B3LYP run on Cs6Pt3CP5 in P1, far pair finished: theoretical largest gap near EF = 1.180 eV, theoretical energy separation between the highest filled and lowest empty states = 1.180 eV
vdW-DF3-opt2 run on KSO4 in P-1, neutral O interstitial, 24-atom cell finished: theoretical largest gap near EF = 3.890 eV, theoretical energy separation between the highest filled and lowest empty states = 3.890 eV
rev-vdW-DF2 run on Ga8PAs7 in No. 8 finished: theoretical largest gap near EF = 0.485 eV, theoretical energy separation between the highest filled and lowest empty states = 0.485 eV
DD-r2SCANH run on wolframite-type scandium niobate, potassium substituting for scandium (K(Sc)), site fraction 1/8 finished: theoretical largest gap near EF = 3.342 eV, theoretical energy separation between the highest filled and lowest empty states = 3.342 eV, total spin magnetic moment of the cell = 2 Bohr magnetons, largest atomic spin magnetic moment = 0.506 Bohr magnetons; vs measured: undoped ScNbO4 (monoclinic wolframite-type, P2/c): band gap = 4.8 eV (powder, UV-vis diffuse reflectance)
SG4 run on Zr2Sn3S3Se7 in No. 8, neutral fluorine interstitial defect (F(i)), cell size N_atoms = 30 finished: theoretical largest gap near EF = 0.234 eV, theoretical energy separation between the highest filled and lowest empty states = 0.000 eV
DFT-HSE06 run on Ge3Zr2TiO9 in No. 143, gallium substituting for germanium (Ga(Ge)) (site 2 of 3), site fraction 1/9 finished: theoretical largest gap near EF = 1.956 eV, theoretical energy separation between the highest filled and lowest empty states = 1.956 eV, total spin magnetic moment of the cell = 1 Bohr magnetons, largest atomic spin magnetic moment = 0.224 Bohr magnetons
r2SCAN+rVV10 run on BaSn3O4 in No. 190 finished: theoretical largest gap near EF = 2.139 eV, theoretical energy separation between the highest filled and lowest empty states = 2.139 eV
DD-r2SCANH run on Ca2Al2O5 in Ima2, Sr substituting for Ca, 1 in 8 finished: theoretical largest gap near EF = 6.841 eV, theoretical energy separation between the highest filled and lowest empty states = 6.841 eV
mBEEF run on SrIr2P2 in No. 145 finished: theoretical largest gap near EF = 0.334 eV, theoretical energy separation between the highest filled and lowest empty states = 0.334 eV
DD-r2SCANH run on 2H-molybdenum diselenide finished: theoretical largest gap near EF = 1.319 eV, theoretical energy separation between the highest filled and lowest empty states = 1.319 eV; vs measured: band gap = 1.1 eV (layer-type)
DFT (LDA) run on silver lanthanum molybdate in No. 82, zinc substituting for silver (Zn(Ag)), site fraction 1/4 finished: theoretical largest gap near EF = 2.212 eV, theoretical energy separation between the highest filled and lowest empty states = 0.000 eV
DFT-r2SCAN run on Hg4ZnSe2Te3 in Imm2, neutral Te vacancy (site 1 of 3), 30-atom cell finished: theoretical largest gap near EF = 0.510 eV, theoretical energy separation between the highest filled and lowest empty states = 0.510 eV
RS-DDH run on WMoSe2Te2 in No. 164, niobium substituting for tungsten (Nb(W)), site fraction 1/6 finished: theoretical largest gap near EF = 0.410 eV, theoretical energy separation between the highest filled and lowest empty states = 0.000 eV
DFT-HSE06 run on orthorhombic BeSiN2 in Pna21, Se substituting for Be, 25% Se finished: theoretical largest gap near EF = 2.536 eV, theoretical energy separation between the highest filled and lowest empty states = 2.536 eV
DFT-HSE06 run on germanium diselenide in No. 122, lead substituting for germanium (Pb(Ge)), site fraction 1/10 finished: theoretical largest gap near EF = 1.855 eV, theoretical energy separation between the highest filled and lowest empty states = 1.855 eV; vs measured: undoped GeSe2 (amorphous): optical gap = 2.2 eV (optical absorption)
DFT-HSE06 run on Sr2CoGe2O7 in P-421m, Sb substituting for Co, 1 in 4 (remark: doubtful: the moment doesn't fit the electron count, so bands are partly filled on this k-mesh) finished: theoretical largest gap near EF = 3.635 eV, theoretical energy separation between the highest filled and lowest empty states = 0.000 eV, total spin magnetic moment of the cell = 8.496 Bohr magnetons, largest atomic spin magnetic moment = 2.690 Bohr magnetons